Calculated properties

crystal	symmetry	system	experiment	method	remark	result
SnPt2Se6	C2/m	-	-	rev-vdW-DF2	doubtful: the gap is so narrow that the bands may be inverted	effective mass of electrons 0.38 m_0
bismuth iridate pyrochlore	-	-0.75% biaxial strain in the (111) plane	unstrained Bi2Ir2O7 (Fd-3m): band gap = 0 eV (a metal, no gap)	LDA	-	computed bandgap 0.0 eV
zinc monoselenide	R3̄m	-	ZnSe (sphalerite, F-43m): density = 5.264 g/cm³	r2SCAN+D3(BJ)	-	a-axis lattice constant 4.015 Å; length of lattice vector c 21.31 Å; calculated density 4.834 g/cm3; ⟨d_NN⟩ 2.434 Å; shortest Zn nearest-neighbor distance 2.434 Å
Mg₂O₄Pt	Cmmm	-	-	r²SCAN	-	average volume per atom 11 Å³/atom